Computed values

[vdW-DF] SrCdF4 (space group P4/mmm): average volume per atom = 16 Å³ per atom
[PET-OMat-S (machine-learned potential)] CoNiGeSi (space group Pmn21): heat of formation = -0.4 eV per atom
[MACE-MPA-0 (machine-learned potential)] tetragonal barium tellurate (space group I4_1/a, #88): average volume per atom = 18 Å³ per atom [lab value: BaTeO4 (P21/c): volume = 16.71 Å³/atom (295 K, diffraction)]
[PET-MAD-S 1.6 (machine-learned potential)] hexagonal tungsten silicide: average volume per atom = 13 Å³ per atom [lab value: WSi2 (I4/mmm): volume = 13.48 Å³/atom (diffraction)]
[MEAM (force field)] monoclinic FeCo2Ni2 intermetallic (space group C2/m, #12), (100)-oriented surface, 14.2 Å slab: surface energy γ = 2.1 J m⁻²
[LDA] NbAlN2 (space group P-3m1), (11-20) surface, 5.8 Å film: ⟨d_NN⟩ = 1.953 Å, slab thickness d between the centres of the outermost atoms = 4.610 Å, shortest nearest-neighbor distance = 1.882 Å
[PBE] tetragonal HfZrC2 (hafnium zirconium carbide) (space group P4/mmm, #123), (110)-oriented surface, 7.0 Å slab: workfunction = 3.9 eV
[PET-MAD-S 1.6 (machine-learned potential)] rhombohedral MgCdZn3Se5 (magnesium cadmium zinc selenide) (space group R3m, #160): heat of formation = -0.9 eV per atom
[PBEsol] trigonal Ge3Si3N8 (space group P31c, #159), neutral silicon vacancy defect, 28-site supercell: calculated largest spacing between adjacent energy levels near the Fermi level = 2.352 eV, calculated E_gap (HOMO-LUMO) = 0.000 eV
[r²SCAN] η-Sn4Au (space group Ccce, #68), (001)-oriented surface, 9.8 Å slab: ⟨d_NN⟩ = 2.787 Å, slab thickness d between the centres of the outermost atoms = 8.818 Å, shortest nearest-neighbor distance = 2.744 Å
[LAK] rhombohedral GeBi2Te4 (space group R-3m, #166), nanosheet, 1 ML: electron affinity = 4.0 eV
[PBEsol] lonsdaleite germanium: average volume per atom = 23 Å³ per atom [lab value: Ge (Fd-3m): volume = 22.64 Å³/atom (298 K, diffraction)]
[r²SCAN] tetragonal GaAl2P3 (gallium aluminum phosphide) (space group I-4m2, #119), (100)-oriented surface, 5.8 Å slab: E_vac − E_VBM = 5.8 eV
[PET-OMat-S (machine-learned potential)] tetragonal In10AlGaN12 (indium aluminum gallium nitride) (space group I-42m, #121): heat of formation = -0.1 eV per atom
[PBE+D3] rhombohedral CdInAlO4 (cadmium indium aluminum oxide) (space group R3m, #160), (11-20)-oriented surface, 6.6 Å slab (remark: doubtful: it includes the strain energy of another functional's geometry): surface energy γ = 1.1 J m⁻²
[PBEsol] Hf2P2S (space group P-3m1), (11-20) surface, 5.6 Å film: surface energy γ = 0.8 J m⁻²
[LDA] BaSnGe2 (space group Cmcm), (001) surface, 7.8 Å film: ⟨d_NN⟩ = 2.837 Å, slab thickness d between the centres of the outermost atoms = 6.384 Å, shortest nearest-neighbor distance = 2.645 Å
[SevenNet-l3i5 (machine-learned potential)] trigonal CoPtCu intermetallic (space group P3m1, #156): bulk modulus B_0 = 259 GPa
[LDA] trigonal In2AlSb3 (indium aluminum antimonide) (space group P3m1, #156) (remark: doubtful: the gap is so narrow that the bands may be crossed or inverted): calculated energy gap = 0.1 eV
[HSE06@PBE] calcium dichloride, (111) slab, thickness ≈ 8 Å, F substituted for the outermost Cl: calculated smallest direct gap = 6.675 eV
[PBEsol] hexagonal TaNbN2 (tantalum niobium nitride) (space group P-6m2, #187), (11-20)-oriented surface, 4.4 Å slab: surface energy γ = 3.4 J m⁻²
[PBEsol] orthorhombic Ru2PAs (space group Pmc2_1, #26), (010)-oriented surface, 19.5 Å slab: N(E) within ~0.2 eV of E_F = 0.541 states/eV per atom
[LDA] trigonal HfSSe (space group P3m1, #156), bromine at the sulfur position, 1/9 substitution (remark: doubtful): total magnetic moment per cell = 0.000 Bohr magnetons, largest atomic spin magnetic moment = 0.000 Bohr magnetons
[PET-OMat-S (machine-learned potential)] trigonal InAlN2 (indium aluminum nitride) (space group P3m1, #156), neutral aluminum vacancy defect (site 1 of 2), relative to the pure elements, supercell of 32 atoms: E_f = 7.7 eV
[PBE] hexagonal Sr3CrN3 (strontium chromium nitride) (space group P6_3/m, #176), (0001)-oriented surface, 10.5 Å slab (remark: doubtful): electron affinity = 2.3 eV
[WC] monoclinic Sc4In3AlN8 (scandium indium aluminum nitride) (space group Cm, #8): average volume per atom = 12 Å³ per atom
[PBEsol] orthorhombic calcium diiodide (space group Pnnm, #58), (001)-oriented surface, 6.8 Å slab: E_vac − E_VBM = 5.8 eV
[PBEsol] monoclinic Cd6S5Se (space group Cm, #8): average volume per atom = 25 Å³ per atom
[LDA] K2S (space group Fm-3m), (111) surface, 12.9 Å film: calculated energy gap = 2.4 eV
[HSE06@PBE] orthorhombic SnSi3 (tin silicide) (space group Fmm2, #42), (010)-oriented surface, d_slab = 14.5 Å, hydrogen termination: E_vac − E_VBM = 4.7 eV
[GFN1-xTB (tight binding)] rhombohedral Si2Ge3C3 (space group R3m, #160): average volume per atom = 15 Å³ per atom
[PBE] magnesium monoxide, (110)-oriented surface, 9.0 Å slab: electron affinity = 2.6 eV [lab value: MgO (rocksalt, Fm-3m): electron affinity = 0.85 eV (300 K)]